First-principles data

According to PET-OMAD-S (machine-learned potential), TaNbC (space group No. 156) (+1% uniaxial strain along [1-100]) has an energy relative to the unstrained cell of 1.259 meV/atom and a uniaxial stress, positive in tension of 2.861 GPa. At the DFT (r2SCAN) level, ordered WS₁.₂₅Se₀.₇₅ (space group No. 156) (-1% biaxial strain in the (0001) plane) shows a calculated band gap of 0.6 eV. At the DFT (PBE) level, Ba₂Rh₂N₃F₃ (space group No. 42) shows a density of states within about 0.2 eV of the Fermi level of 0.424 states/eV per atom. At the DFT (PBE) level, CoNiSi₄ (space group No. 166) (-1.6% biaxial strain in the (11-20) plane) shows a calculated band gap of 0.0 eV. At the DFT (PBEsol) level, CdSe (space group Fm-3m) shows a volume of 22 Å³ per atom. Measurements on CdSe (P63mc) find a volume of 28.05 Å³/atom (diffraction). At the DFT (PBEsol) level, CaCd₂As₂ (space group No. 164) shows a bulk modulus of 57 GPa. At the DFT (r2SCAN) level, K2ClBr (space group R-3m) (+0.5% biaxial strain in the (0001) plane) shows a volume of 34 Å³ per atom. According to DFT (PBE), ZnTiIr₂ (space group No. 225) (-1.6% biaxial strain in the (111) plane) (remark: doubtful) has a density of states within about 0.2 eV of the Fermi level of 0.100 states/eV per atom. At the PBE+D3(BJ) level, TaMoS₄ (space group No. 187) (+3.6% biaxial strain in the (0001) plane) shows a density of states within about 0.2 eV of the Fermi level of 0.416 states/eV per atom, an energy relative to the unstrained cell of 35.53 meV/atom and a mean in-plane stress, positive in tension of 8.507 GPa. At the MACE-MPA-0 (machine-learned potential) level, cubic Heusler Mn₃Ge shows a formation energy of -0.1 eV per atom. At the DFT-LDA level, CsAlO2 (space group Fd-3m) shows a calculated smallest direct gap of 4.360 eV. According to GLLB-SC, a nanosheet of ordered W₀.₅Mo₀.₅S₂ (+1.5% biaxial strain in its plane) has a hole mass (harmonic mean over directions) of 2.168 m_e. At the LDA (VWN) level, AuAgSe (space group No. 47) (at 15 GPa) shows a density of states within about 0.2 eV of the Fermi level of 0.270 states/eV per atom. At the DFT (PBEsol) level, Au6GaAlF12 (space group R-3m) shows a volume of 14 Å³ per atom. At the DFT-LDA level, B3 AlP (on the lattice of GaP) shows a calculated smallest direct gap of 3.432 eV. In experiments on unstrained AlP (F-43m), the smallest direct gap is 3.6 eV (298 K, at zone centre). According to MACE-MPA-0 (machine-learned potential), Li₄SbNbO₆ (space group No. 5) (remark: without LO-TO splitting) has a highest zone-center phonon frequency of 595 cm⁻¹. At the DFT (PBEsol) level, SrZnOsO₄ (space group No. 107) (at 3 GPa) shows a change in volume of -1.929 %. According to GFN1-xTB (tight binding), AlB3N3As (space group P3m1) has a volume of 9 Å³ per atom. According to HSE06@PBE, Cs₃AuSe (space group No. 194) (on the lattice of Cs3AuS) has a calculated band gap of 2.4 eV. At the DFT (PBEsol) level, MnFe2Ni9 (space group Cmmm) (-1.5% biaxial strain in the (100) plane) shows a longest distance from Ni to its first shell of neighbours of 2.527 Å and a strain normal to the (100) plane of 1.161 %. According to PET-OMat-S (machine-learned potential), Ru3NiSi4 (space group Pm) (-1.2% biaxial strain in the (100) plane) has an energy relative to the unstrained cell of 3.862 meV/atom and a mean in-plane stress, positive in tension of -3.910 GPa. According to DFT (PBE), LiRhIn₂ (space group No. 225) has a density of 8.109 g/cm³, a mean distance to the nearest neighbour of 2.826 Å, a lattice constant a of 6.527 Å and a mean distance from the In site to its 8 nearest neighbours of 2.826 Å. According to PBE+D3(BJ), ordered In₀.₇₅Ga₀.₂₅Te₀.₂₅Se₀.₇₅ (space group No. 156) (+1% uniaxial strain along [0001]) has a hole mass (harmonic mean over directions) of 0.130 m_e, an energy relative to the unstrained cell of 0.271 meV/atom and a uniaxial stress, positive in tension of 0.318 GPa. At the DFT (r2SCAN) level, ordered In₀.₅Al₀.₅As (space group No. 164) (on the lattice of GaAlAs2) (remark: without LO-TO splitting) shows a highest zone-center phonon frequency of 341 cm⁻¹.